Crystal & Case & Functional & Result & expt. \\
\hline
body-centered tetragonal indium & at 1 GPa & AM05 & theoretical band gap 0.0 eV & In (I4/mmm) at ambient pressure: band gap = 0 eV (a metal, no gap) \\
sphalerite (zinc sulfide) & - & PET-OMat-S+D3(BJ) (machine-learned potential) & volume 19 Å³/atom & volume = 19.84 Å³/atom (diffraction) \\